Calculated properties

* tetragonal AgGaS₂ (110), slab thickness = 6.0 Å: HSE06@PBE theoretical energy gap 2.72 eV [experimental value: bulk AgGaS2 (chalcopyrite, I-42d): band gap 2.73 eV (300 K)]
* hexagonal HfB₂ (112̄0), slab thickness = 9.4 Å: vdW-DF (remark: doubtful: it includes the strain energy of another functional's geometry) surface energy σ 3.45 J/m^2
* β-GaSe [P63/mmc], sheet, 2 layers: PBE+D3(BJ) ionization potential 5.47 eV [experimental value: GaSe (P-6m2): ionisation energy 5.4 eV (ultraviolet photoemission in ultrahigh vacuum)]
* Th₂Al (101) [I4/mcm, tetragonal], slab thickness = 6.7 Å: DFT-PBEsol near-Fermi-level density of states (DOS, window half-width ≈ 0.2 eV) 1.421 states/eV per atom
* MgTiO₃ [C2/m, monoclinic]: DFT-PBE (remark: doubtful) average electron effective mass 5.03 m0
* LiZn, slab model of the (111) surface, ca. 14 Å thick, outermost zinc exchanged for cadmium: DFT-PBE theoretical energy gap 0.00 eV
* MgZnTe₂ [P3m1, trigonal], substitutional phosphorus impurity at the tellurium site (next to 3 Mg and 1 Zn), sublattice concentration 1/18: revPBE+D3(BJ) (remark: doubtful: it includes the strain energy of another functional's geometry) substitution energy 1.53 eV
* YAlO₃ (112̄0) [R3̄c, rhombohedral], slab thickness = 10.6 Å: DFT-PBE surface energy σ 1.22 J/m^2
* zinc-blende CdS (110), slab thickness = 12.6 Å: HSE06@PBE EA 4.37 eV [experimental value: CdS (P63mc): electron affinity 4.5 eV]
* CsRbO [F4̄3m, cubic]: DFT-PBEsol volume per atom 27.3 Å³/atom
* Li2CdSiGe2 [R3m]: PET-OMat-S (machine-learned potential) bulk modulus B_0 46 GPa
* AuInO₂ (101̄0) [R3̄m, rhombohedral], slab thickness = 5.7 Å: DFT-PBEsol near-Fermi-level density of states (DOS, window half-width ≈ 0.2 eV) 0.675 states/eV per atom